DFT results

formula	symmetry	experiment	functional	remark	result
InWO2	C2/m	-	r2SCAN+U	-	highest mode slope 8.7 cm-1/GPa; highest mode Gruneisen parameter 1.56; least Gruneisen parameter of modes from 50 cm-1 0.09; bulk modulus 85 GPa
hexagonal Zr$_5$Al$_3$C	P6$_3$/mcm	-	r²SCAN	In frozen waves, with the same functional and other k-points, the mode nearest to the one at 51 cm⁻¹ lies at 23, so that frequency is doubtful	highest mode slope 4.2 cm-1/GPa; highest mode Gruneisen parameter 0.69; least Gruneisen parameter of modes from 50 cm-1 -0.6; bulk modulus 107 GPa
trigonal scandium tellurate	P321	-	r²SCAN	-	highest mode slope 4.9 cm-1/GPa; highest mode Gruneisen parameter 1.06; least Gruneisen parameter of modes from 50 cm-1 -0.6; bulk modulus 168 GPa
PtIn6Ga2O8	Fm-3m	-	r²SCAN	-	highest mode slope 5.8 cm-1/GPa; highest mode Gruneisen parameter 1.34; least Gruneisen parameter of modes from 50 cm-1 -0.1; bulk modulus 144 GPa
orthorhombic Y$_3$Rh$_3$Ga$_8$	Immm	-	r²SCAN	-	highest mode slope 3.5 cm-1/GPa; highest mode Gruneisen parameter 1.49; least Gruneisen parameter of modes from 50 cm-1 1.0; bulk modulus 104 GPa
tetragonal Sr$_3$Fe$_2$O$_5$Cl$_2$	I4/mmm	-	r2SCAN+U	-	highest mode slope 6.3 cm-1/GPa; highest mode Gruneisen parameter 0.54; bulk modulus 65 GPa
orthorhombic dicalcium ruthenate	Pbca	-	r²SCAN	-	highest mode slope 4.5 cm-1/GPa; highest mode Gruneisen parameter 0.90; least Gruneisen parameter of modes from 50 cm-1 -0.8; bulk modulus 136 GPa
marcasite-type RuAs2	Pnnm	-	r²SCAN	-	highest mode slope 2.5 cm-1/GPa; highest mode Gruneisen parameter 1.34; least Gruneisen parameter of modes from 50 cm-1 0.46; bulk modulus 161 GPa
orthorhombic dinickel silicide	-	bulk modulus 147 GPa (orthorhombic Pbnm, x-ray diffraction)	r²SCAN	-	highest mode slope 3.4 cm-1/GPa; highest mode Gruneisen parameter 1.81; least Gruneisen parameter of modes from 50 cm-1 0.6; bulk modulus 209 GPa
HgIn4P4S	R3m	-	r2SCAN+rVV10	-	highest mode slope 6.0 cm-1/GPa; highest mode Gruneisen parameter 1.20; least Gruneisen parameter of modes from 50 cm-1 -1.6; bulk modulus 69 GPa
monoclinic Y$_2$Zr$_2$N$_3$	C2/m	-	r²SCAN	-	highest mode slope 4.5 cm-1/GPa; highest mode Gruneisen parameter 1.33; least Gruneisen parameter of modes from 50 cm-1 0.66; bulk modulus 156 GPa
K2NiF4-type dicalcium silicate	I4/mmm	Ca2SiO4 (P21/c): bulk modulus 103 GPa (powder)	r²SCAN	-	highest mode slope 8.8 cm-1/GPa; highest mode Gruneisen parameter 2.04; least Gruneisen parameter of modes from 50 cm-1 0.44; bulk modulus 172 GPa